Calculated properties

Experiment gives K2TeBr6 (P21/c) a volume of 33.61 Å³/atom (diffraction). At the r²SCAN+rVV10 level, monoclinic potassium hexabromotellurate shows a volume of 33 Å³ per atom.
At the r2SCAN level, VCr2Rh5 (I4/mmm) shows a volume of 14 Å³ per atom.
At the r2SCAN level, Ba2PdSi (Amm2) shows a mean Bader charge on barium atoms of 1.13 e, a mean Bader charge on palladium atoms of -1.30 e and a mean Bader charge on silicon atoms of -0.96 e.
At the r²SCAN+U shifted to the HSE06 gap level, CrSnAsO6 (P42nm) shows a n(0) of 2.03, a high-frequency dielectric constant of 4.11, a refractive index at 589 nm of 2.07, a double refraction at long wavelengths of 0.114, a birefringence at 589 nm of 0.118 and an Abbe number of 35.
According to r2SCAN, BaNi2Bi2 (I4/mmm) has a Bi NQCC (absolute value) of 429 MHz and a highest Bi NQR frequency of 71.4 MHz.
At the r2SCAN level, La4MgAgZn2 (R-3m) shows an ωp of 2.94 eV, an RMS Fermi velocity of 2.95 ×10⁵ m/s, a product of resistivity and mean free path of 19.5 ×10⁻¹⁶ Ω m², a minimum plasma energy ħω_p of 2.89 eV, a plasma frequency along the direction where it is highest of 2.96 eV and a ρλ along the most favorable axis of 18.9 ×10⁻¹⁶ Ω m².
According to r2SCAN, CsPtF6 (R-3m) has a site-projected magnetic moment of Pt of 0.40 μ_B and a site-projected magnetic moment of F of 0.07 μ_B.
At the r2SCAN level, La3Co4P4 (Immm) shows an occupied P 3p band centre relative to EF of -4.00 eV.
At the r²SCAN+rVV10 level, CsCaCuCl4 (P21/m) shows an effective hole mass parallel to b of 1.7 m_e and a m* of holes at 3° from the a-axis of 19 m_e.
At the r2SCAN level, Zr2Co5ZnB2 (P4/mbm) shows a heat of formation of -0.4 eV/atom.
At the r2SCAN level, Cs3ReF8 (P63mc) shows an EFG tensor eigenvalue Vzz for Cs of -4.09 ×10²¹ V/m², a Cs quadrupolar asymmetry parameter ηQ of 0.10, a Cs NQCC (absolute value) of 0.339 MHz, a highest Cs NQR frequency of 0.073 MHz, an EFG tensor eigenvalue Vzz for Re of 13.5 ×10²¹ V/m² and a Re quadrupolar asymmetry parameter ηQ of 0.00.
At the r2SCAN level, Y7Fe2Te2 (Imm2) shows an abs(m_spin) on Fe (SOC) of 2.58 μ_B.